First-principles data

1. orthorhombic YScAlN3 [Imm2, #44]: DFT (PBEsol) computed band gap 0.52 eV
2. tetragonal Pb2HfSnO6 [P4/mmm, #123]: HSE06@PBE computed band gap 3.63 eV
3. trigonal In2GaP3 [P3m1, #156]: SCAN computed band gap 0.72 eV
4. monoclinic ZnSnO3 [C2/m, #12], strained +2.25% in shear between [100] and [010]: HSE06@PBE computed band gap 2.33 eV; vs expt.: unstrained ZnSnO3 (R-3): band gap 3.7 eV (powder, optical absorption)
5. monoclinic ordered WS1.25Te0.75 [Pm, #6]: HSE06@PBE computed band gap 0.75 eV
6. monoclinic TaPtSe2Te2 [P2/m, #10]: DFT (PBE) computed band gap 0.00 eV
7. monoclinic AgInCl4 [C2/m, #12]: hybrid DFT (HSE06) computed band gap 2.69 eV
8. 1T-SnSSe: PBE+D3(BJ) computed band gap 0.75 eV; vs expt.: SnSSe (alloy, P-3m1): band gap 1.59 eV (nanostructure, diffuse reflectance)
9. rhombohedral ordered Mg0.5Zn0.5O [R-3m, #166], -1.5% isotropic strain within the (0001) plane: PBE0@PBE computed band gap 5.29 eV; vs expt.: Mg0.5Zn0.5O (alloy): band gap 4.5 eV (film)
10. ZrPI, 2D sheet, biaxial in-plane strain ε = +3%: DFT (PBEsol) computed band gap 1.82 eV
11. tetragonal Y2O2Te [I4/mmm, #139]: DFT (PBEsol) computed band gap 1.01 eV
12. rhombohedral TlGeI3 [R3m, #160], keeping the CsGeI3 lattice: HSE06@PBE computed band gap 1.18 eV
13. WMo3Se8 [P-6m2]: HSEsol computed band gap 1.29 eV
14. trigonal Ti3GeO8 [P3m1, #156], +2% isotropic strain within the (11-20) plane: DFT (PBEsol) computed band gap 3.40 eV
15. trigonal ZrSnS4 [P-3m1, #164]: hybrid DFT (HSE06) computed band gap 1.58 eV
16. trigonal ZrMo2ReS8 [P3m1, #156]: PBE+D3(BJ) computed band gap 0.00 eV
17. Ge3Si3N8 [Imm2]: DFT (r2SCAN) computed band gap 2.70 eV
18. Mg3Zn5S8 [Pm]: revTPSS computed band gap 2.56 eV
19. rhombohedral ZnGeN2 [R3m, #160]: DFT (PBEsol) computed band gap 0.00 eV; vs expt.: ZnGeN2 (Pna21): band gap 3.42 eV (powder)
20. rhombohedral AgBiSeTe [R3m, #160], -1.2% isotropic strain within the (11-20) plane: DFT (PBEsol) computed band gap 0.46 eV
21. tetragonal MoSiC2 [P-4m2, #115], +2% isotropic strain within the (001) plane: TPSS computed band gap 0.00 eV
22. PbSrFeBiO6 [F-43m], at 4 GPa: DFT (PBEsol) computed band gap 0.00 eV
23. tetragonal Co3Ni3Sb2 [P4mm, #99], +1% strain along the [100] axis, no transverse cell relaxation: DFT (PBEsol) computed band gap 0.00 eV
24. LaPb2TaO6 [R-3], R-3 order with 64% unlike pairs: HSE06@PBE computed band gap 3.28 eV